Compound	Space group	Theory	Remark	Result	measured
PbCd3Se2Te2	Cm	r2SCAN	-	shear modulus (Hill average) 24.77 GPa; Young's modulus (Hill average) 64.70 GPa; Poisson's ratio (Hill average) 0.306; longitudinal speed of sound in a polycrystal 3.469 km/s; transverse speed of sound in a polycrystal 1.834 km/s; elastic Debye temperature 203.5 K	-
GeSiC	P3m1, no. 156	r²SCAN-L	-	volume 14.2 Å³ per atom	-
In6N5As	P31m, no. 157	GFN1-xTB (tight binding)	-	lowest optical phonon at the zone centre (negative if imaginary) 53.16 cm⁻¹	-
Ru2SiGe3	P3m1	PET-OMat-S (machine-learned potential)	-	lowest optical phonon at the zone centre (negative if imaginary) -32.73 cm⁻¹	-
Ba2HgAsSb	P2_1/m, no. 11	BLYP	doubtful: the gap is so narrow that the bands may be inverted	mean electron mass 0.08 electron masses	-
KCaIrH6	F-43m	LDA	-	energy of formation -0.66 eV per atom	-
I2Cl	C2, no. 5	r²SCAN+D3(BJ)	doubtful: it relaxed to a cell whose proportions differ from the given one's by over 8%	computed band gap 1.61 eV	-
WPt3Zn2	P4/mmm	HSEsol	without LO-TO splitting	top optical phonon 215 cm⁻¹	-
PdSn2	I4/mcm	PET-OMAD-S (machine-learned potential)	-	volume 20.6 Å³ per atom	PdSn2 (I41/acd): volume = 21.37 Å³/atom (diffraction)
Na2TlPBr6	R-3, no. 148	PBEsol	without LO-TO splitting	top optical phonon 263 cm⁻¹	-
PbSi5C4Ge2	P3m1, no. 156	r2SCAN	-	lattice constant a 3.434 Å; lattice constant c 17.34 Å; density 5.072 g/cm³; mean distance to the nearest neighbour 1.983 Å	-
HfSnO4	I-4m2, no. 119	PET-MAD-S 1.6 (machine-learned potential)	-	volume 13.9 Å³ per atom	-